titanium(IV) oxide-II was studied in GW (G0W0@PBE), where its computed smallest direct gap equals 4.186 eV. In experiments on TiO2 (anatase, I41/amd), the smallest direct gap is 3.5 eV.

Within PET-OMAD-S+D3(BJ) (machine-learned potential), beta-trisilicon tetranitride (+2.25% uniaxial strain along [0001], other dimensions held) is found to have an energy relative to the unstrained cell of 8.150 meV/atom and a uniaxial stress, positive in tension of 10.86 GPa.

GeScGa$_{3}$Te$_{7}$ in P3m1, trigonal was studied in rev-vdW-DF2 (remark: doubtful: it includes the strain energy of another functional's geometry), where its formation energy equals -0.4 eV/atom.

tin monocarbide in P6$_{3}$mc, hexagonal was studied in PBE0@PBE, where its computed band gap equals 2.3 eV.

Within LDA, LuNiP in F-43m is found to have a computed smallest direct gap of 1.183 eV.

Cd$_{3}$HgSe$_{4}$ in Pm, monoclinic was studied in MACE-MPA-0 (machine-learned potential), where its formation energy equals -0.5 eV/atom.

Zr2TiSiO8 in Cmmm was studied in rigid-ion Morse (force field), where its shear modulus (Hill average) equals 122.9 GPa and its Young's modulus (Hill average) equals 319.5 GPa.

Within optB88-vdW, RbLiTa2O6 in Pmm2 is found to have a computed band gap of 2.3 eV.

Sn2InN in P63/mmc was studied in LDA (remark: without LO-TO splitting), where its highest zone-center phonon frequency equals 201 cm-1.

Within GGA-PBE, dimanganese antimonide in P$\bar{6}$2m, hexagonal is found to have a volume of 16 Å³/atom. Experimentally, Mn2Sb (P4/nmm) has a volume of 18.17 Å³/atom (diffraction).

Within PBEsol+SOC, SnGe in I$\bar{4}$m2, tetragonal (at 2 GPa) is found to have a volume of 22 Å³/atom.

CdZnCl$_{4}$ in I$\bar{4}$, tetragonal (-0.5% biaxial strain in the (100) plane) was studied in GGA-PBEsol, where its hole mass (harmonic mean over directions) equals 1.152 m_e.

Within GGA-PBE, BaPbF$_{2}$I$_{2}$ in R$\bar{3}$m, rhombohedral is found to have a mean electron effective mass of 0.75 m_e.

ScCuOS in Pmm2, orthorhombic was studied in GGA-PBE, where its elastic Debye temperature equals 444.5 K.

Within MACE-MPA-0 (machine-learned potential), thorium hexaboride in Pm$\bar{3}$m, cubic (+0.8% biaxial strain in the (001) plane) is found to have a lowest optical phonon at the zone centre (negative if imaginary) of 108.3 cm⁻¹.

Within GGA-PBE, YAlO3 in R-3c (+2% biaxial strain in the (0001) plane) is found to have a strain normal to the (0001) plane of -0.901 %.